Within r2SCAN, YFe$_3$CoB$_4$ in #11 (non-spin-polarized) is found to have a bulk modulus of 251 GPa.

Within r2SCAN, Zn2AuGaO4 in R-3m is found to have a density of 7.99 g/cm³, an energy above competing phases of 56 meV/atom, a cohesive energy of 4.02 eV/atom and a states at Fermi level of 0.017 per eV per atom.

Within r2SCAN+U, BaFe$_2$PdO$_5$ in #51 is found to have a theoretical band gap of 1.82 eV.

Within r2SCAN, AgYTe$_2$ in #166 is found to have a formation energy of -1.03 eV per atom.

hexagonal Ni$_2$P was studied in r2SCAN, where its shear modulus equals 43 GPa and its Young's modulus equals 119 GPa.

Within r2SCAN, Ra$_4$Cu$_3$TeO$_{12}$ in #166 (remark: the magnetic order is undecided) is found to have a largest atomic moment of 0.74 μB, a magnetisation of 0.11 T and a size of the spin polarisation at Fermi level of 47 %.

Within r2SCAN, YScNb$_2$N$_4$ in #164 is found to have a formation energy of -1.75 eV per atom.

Within r2SCAN, Li$_2$MgGe in #59 is found to have a net magnetic moment of 0.00 μB per atom.

Within r2SCAN, TlOCl in #59 is found to have a share of O p in the valence edge of 82 %.

Within r2SCAN, YbPtP in #187 is found to have a formation energy of -1.36 eV per atom.

Within HSE06, Ba$_2$AuI$_4$Br in #12 is found to have a volume of 44.7 Å³ per atom.

TaCoB4 in Cmmm was studied in PBE, where its density equals 9.41 g/cm³, its energy above competing phases equals 101 meV/atom, its cohesive energy equals 6.73 eV/atom and its states at Fermi level equals 0.20 per eV per atom.

Within HSE06, BaZrF$_6$ in #166 is found to have a theoretical band gap of 8.79 eV.

Mn$_2$Cl$_5$ in #12 was studied in r2SCAN+rVV10, where its formation energy equals -1.50 eV per atom.

NbReO6 in C2/m (no spin) was studied in r2SCAN, where its formation energy equals -2.16 eV per atom.

Within r2SCAN, Co2FeInSe4 in I212121 is found to have a net magnetic moment of 0.00 μB per atom.

KMnO2 in C2/m was studied in r2SCAN+U, where its theoretical least direct gap equals 2.60 eV.

Ba$_2$TaN$_3$ in #36 was studied in r2SCAN, where its net magnetic moment equals 0.00 μB per atom.

Within HSE06, TlHg$_4$F$_5$ in #129 is found to have a theoretical band gap of 2.12 eV.

ThMn$_2$SiC in #63 was studied in r2SCAN, where its formation energy equals -0.52 eV per atom.

Within HSE06, SOCl$_2$ in #14 is found to have a theoretical least direct gap of 4.88 eV.

Experimentally, AlPS4 (P222) has a volume of 23.99 Å³/atom (diffraction). Within r2SCAN+rVV10, AlPS$_4$ in #23 is found to have a volume of 24.4 Å³ per atom.

Be$_3$OF$_4$ in #38 was studied in r2SCAN, where its net magnetic moment equals 0.00 μB per atom.

Cs$_2$Sn$_2$Se$_2$S$_3$ in #146 was studied in r2SCAN+rVV10, where its volume equals 35.2 Å³ per atom.